First-principles data

[r2SCAN+rVV10] Sr3GaAlP4 (#5): volume per atom = 24.7 Å3/atom
[DFT-LDA] Ni2Si3 (#194), point defect H_i: binding energy (BE) of one additional H atom = -0.58 eV, ΔV on adding one H atom = 3.3 Å³, net spin moment change of the simulation cell after inserting one hydrogen atom = 0.00 Bohr magnetons
[r2SCAN meta-GGA] FeNi4 (#65): volume per atom = 10.8 Å3/atom
[r2SCAN meta-GGA] YIn7Si8O28(100) surface (#5): VBM depth below vacuum = 7.95 eV
[the study of a defect (r2SCAN, against HSE06's band edges)] Mg8ZnN6 (#193), point defect Cu_Zn: defect formation energy at mid-gap under the most favorable growth conditions = 2.03 eV
[r2SCAN meta-GGA] Ta7Nb8PtC16(01-3) surface (#2): E_surf = 1.44 J/m²
[HSE06 hybrid DFT] yttrium gallium garnet (Y3Ga5O12): calculated minimum direct band gap = 5.35 eV; vs lab value: band gap 6.6 eV (garnet, 298 K)
[r2SCAN meta-GGA] Hf5PdSb3 (#193): shear modulus of elasticity = 59 GPa, modulus of elasticity = 155 GPa
[r2SCAN meta-GGA] ThAl4C4(130) surface (#87) (remark: on (130), next to C and Th): adsorption energy ΔE_ads of H2 dissociated into neighboring fragments, calculated with r2SCAN = -0.87 eV
[r2SCANh] SrGeSe2 (#26): net magnetization = 0.00 μB/atom
[HSE06 hybrid DFT] Y3Au3Sb4 (I-43d): calculated minimum direct band gap = 1.13 eV, calculated band gap with SOC = 0.89 eV
[r2SCAN+D4] Tb2SBr2 (R-3m): shear modulus of elasticity = 11 GPa, modulus of elasticity = 30 GPa
[an independent-particle absorption spectrum (r2SCAN, shifted to HSE06's gap)] wurtzite-stannite Cu2CdGeS4 (#31), gap: HSE06, wavelength: 589, thickness: 500: calculated absorption onset offset E_onset − Eg = 0.11 eV, refractive index n (λ = 589 nm) = 2.84, optical anisotropy Δn (589 nm) = 0.193
[r2SCAN+rVV10] Rb2CdSiTe4 (#121): mass per unit volume = 4.94 g/cm³, E_compound − E_competing phases = -24 meV atom⁻¹, cohesive energy (E_coh) = 2.98 eV per atom
[r2SCAN+rVV10] AgHg2BSe4 (#82): elongation of the crystal's equilibrium form = 1, flatness of the equilibrium crystal shape = 1.2, largest {hkl} Wulff area fraction = 80 %, area-averaged γ of the equilibrium crystal shape (ECS) = 0.32 J/m², formation energy of a 5 nm nanoparticle = -0.099 eV per atom, Wulff shape sphericity Ψ = 0.90
[r2SCAN meta-GGA] PbB2Se4 (#97): ε_elec from r2SCAN = 8.53
[r2SCAN+rVV10] Cs2CrH5 (P4/mmm): formation enthalpy = -0.24 eV per atom
[r2SCAN meta-GGA] LaMn2Ge2 (I4/mmm): volume per atom = 19.8 Å3/atom
[r2SCAN+rVV10] Ba4AsBr5 (#71): B0 = 25 GPa
[HSE06 hybrid DFT] Cd4TeSeS2 (#121): calculated minimum direct band gap = 1.59 eV, calculated band gap with SOC = 1.43 eV
[r2SCAN meta-GGA] Ag3SbS3 (#19): formation enthalpy = -0.20 eV per atom; vs lab value: Ag3SbS3 (R3c): formation enthalpy -141 kJ/mol (powder, 298 K, EMF with solid electrolyte)
[r2SCAN meta-GGA] Zn5TeSe4 (I-4): mass per unit volume = 5.37 g/cm³, E_compound − E_competing phases = 11 meV atom⁻¹, cohesive energy (E_coh) = 2.76 eV per atom
[r2SCAN+rVV10] HfSiS (#129): formation enthalpy = -1.30 eV per atom
[r2SCAN meta-GGA] Li3Mn(IO3)6 (#2): volume per atom = 14.3 Å3/atom